GaFeCl<sub>3</sub> (space group P-1)
functional: r²SCAN+U+rVV10
calculated electronic band gap: 2.60 eV

K2ZnTe2 (space group I4/mmm), start: HSE06
functional: GW (G0W0 from HSE06)
calculated electronic band gap: 3.69 eV
experiment: K2ZnTe2 (Ibam): band gap 3.0 eV (powder, optical)

TlNaRb<sub>2</sub>Cl<sub>6</sub> (space group Fm-3m)
functional: G0W0 with spin-orbit coupling
calculated electronic band gap: 4.59 eV

AuPt<sub>2</sub>CsSe<sub>4</sub> (space group Cmmm)
functional: HSE06
calculated electronic band gap: 0.84 eV